First-principles data

We ran optB88-vdW on Li3NiCoMnO6 (C2) and found that its Ni spin magnetic moment m_s is 1.43 μB and its Mn spin magnetic moment m_s is 2.42 μB. When anti-CdI2-type ditantalum carbide is calculated with vdW-DF2, the atomic volume is 14.6 Å3/atom. Experiment gives it a volume of 13.77 Å³/atom (293 K, diffraction). We ran hybrid DFT (HSE06) on antimony sulfide bromide (Pnma) and found that its theoretical E_g^dir is 2.58 eV. Experiment gives it a band gap of 2.2 eV. We ran optB88-vdW on vacancy-ordered double perovskite rubidium hexabromotellurate(IV) (Fm-3m) and found that its ΔH_f is -1.10 eV/atom. We ran AM05 on alpha-potassium hydrogen fluoride (I4/mcm) and found that its theoretical E_g^dir is 7.13 eV. We ran BEEF-vdW on β-alumina (NaAl11O17) and found that its C33 is 253 GPa, its C44 is 38.1 GPa and its C66 is 93.0 GPa. Measurements on NaAl11O17 (P63/mmc) find a C33 of 230 GPa (beta alumina, single crystal, optical interferometry), a C44 of 45 GPa (beta alumina, single crystal, optical interferometry) and a C66 of 108 GPa (beta alumina, single crystal, optical interferometry). We ran B3LYP on manganese tetraboride (P21/c) (remark: in its own antiferromagnetic order) and found that its net magnetization is 0.00 μB per atom. When smithsonite (zinc(II) carbonate) is calculated with DFT (r2SCAN), the theoretical E_g^dir is 5.32 eV.